How well do first-principles methods describe Heusler UAu2In?

### Band gap
| source | value | notes |
|---|---|---|
| DFT (r2SCAN) | 0.00 eV | calculated |
| lab | 0 eV | MnCu2Al type, a metal, no gap |

### Volume
| source | value | notes |
|---|---|---|
| DFT (r2SCAN) | 21.93 Å³/atom | calculated |
| lab | 21.15 Å³/atom | diffraction |